Simulation summary

magnesium metagermanate ilmenite, under biaxial strain of +3% in the (10$\bar{1}$0) plane / DFT (PBEsol) (remark: without LO-TO splitting) / highest zone-center phonon 661 cm⁻¹; vs experimental value: unstrained MgGeO3 (R-3): highest zone-centre phonon = 719 cm⁻¹ (powder, 293 K, Raman spectroscopy)
Y$_{3}$ScO$_{6}$ (R$\bar{3}$) / DFT (PBEsol) (remark: without LO-TO splitting) / highest zone-center phonon 628 cm⁻¹
Ag$_{2}$VPO$_{6}$ (C2/m), at a pressure of 6 GPa / DFT (r2SCAN) (remark: without LO-TO splitting) / highest zone-center phonon 1096 cm⁻¹
Sr$_{2}$Au$_{3}$Si (R$\bar{3}$m) / DFT (PBEsol) (remark: without LO-TO splitting) / highest zone-center phonon 200 cm⁻¹
KHI$_{2}$ (R$\bar{3}$m) / SevenNet-0 (machine-learned potential) (remark: doubtful: it relaxed to a cell whose proportions differ from the given one's by over 8%; without LO-TO splitting) / highest zone-center phonon 595 cm⁻¹
V$_{7}$Cr (I4/mmm), under biaxial strain of -1.5% in the (001) plane / hybrid DFT (HSE06) (remark: without LO-TO splitting) / highest zone-center phonon 299 cm⁻¹
Pb$_{3}$MgSe$_{2}$Te$_{2}$ (R3m) / DFT (r2SCAN) (remark: without LO-TO splitting) / highest zone-center phonon 212 cm⁻¹
ordered In$_{0.5}$Ga$_{0.5}$S$_{0.75}$Se$_{0.25}$ (Cm) / rVV10 (remark: without LO-TO splitting) / highest zone-center phonon 311 cm⁻¹
Hf$_{2}$ScN (P6$_{3}$/mmc), uniaxial strain ∥ [11$\bar{2}$0]: +1.2% / DFT (PBEsol) (remark: without LO-TO splitting) / highest zone-center phonon 501 cm⁻¹
Hf$_{8}$Rh$_{2}$AgAu (I4/mmm), -3% (110) biaxial strain, out-of-plane dimension fixed / PET-MAD-S 1.6 (machine-learned potential) (remark: without LO-TO splitting) / highest zone-center phonon 181 cm⁻¹
GeS2 (P3121), +1.5% biaxial strain in the (0001) plane / DFT (PBEsol) (remark: without LO-TO splitting) / highest zone-center phonon 392 cm⁻¹
ordered BeMgSe$_{1.5}$S$_{0.5}$ (Cm) / DFT (PBEsol) (remark: without LO-TO splitting) / highest zone-center phonon 517 cm⁻¹
W$_{2}$CuPd$_{3}$ (Pmm2), with the lattice vectors of W$_{2}$PtPd$_{3}$ / EAM (force field) (remark: without LO-TO splitting) / highest zone-center phonon 176 cm⁻¹
A15 trichromium silicide, under biaxial strain of -3.6% in the (110) plane / DFT (r2SCAN) (remark: without LO-TO splitting) / highest zone-center phonon 492 cm⁻¹
SOCl$_{2}$ (thionyl chloride) (P2$_{1}$/m), at a pressure of 1 GPa / r²SCAN+D3(BJ) (remark: without LO-TO splitting) / highest zone-center phonon 1246 cm⁻¹
ZrNbSn (I4/mmm), under biaxial strain of +1% in the (110) plane / MACE-MPA-0 (machine-learned potential) (remark: without LO-TO splitting) / highest zone-center phonon 209 cm⁻¹
InGeGaTe$_{3}$ (I4mm), under biaxial strain of -1% in the (100) plane / PET-OMat-S (machine-learned potential) (remark: without LO-TO splitting) / highest zone-center phonon 145 cm⁻¹
L21 ScCu$_{2}$In / HSE12s (remark: without LO-TO splitting) / highest zone-center phonon 233 cm⁻¹
Cs$_{2}$PuCl$_{6}$ (dicesium hexachloroplutonate) (P$\bar{3}$m1), under biaxial strain of +1.6% in the (11$\bar{2}$0) plane / PET-OMat-S (machine-learned potential) (remark: without LO-TO splitting) / highest zone-center phonon 279 cm⁻¹
ordered Cd$_{0.2}$Hg$_{0.4}$Zn$_{0.4}$Se (R3m) / DFT (PBEsol) (remark: without LO-TO splitting) / highest zone-center phonon 221 cm⁻¹
Pd$_{2}$CuSn$_{4}$ (R$\bar{3}$m), at a pressure of 1 GPa / PET-OMAD-S (machine-learned potential) (remark: without LO-TO splitting) / highest zone-center phonon 230 cm⁻¹
Cs2Al2As2S (C2/m), on the lattice of Cs2Al2P2S / DFT (PBEsol) (remark: without LO-TO splitting) / highest zone-center phonon 429 cm⁻¹
α-B (R-3m), at 7.5 GPa / DFT (PBEsol) (remark: without LO-TO splitting) / highest zone-center phonon 1224 cm⁻¹
ordered In$_{0.2}$Ga$_{0.4}$Al$_{0.4}$As (Imm2) / DFT (PBEsol) (remark: without LO-TO splitting) / highest zone-center phonon 374 cm⁻¹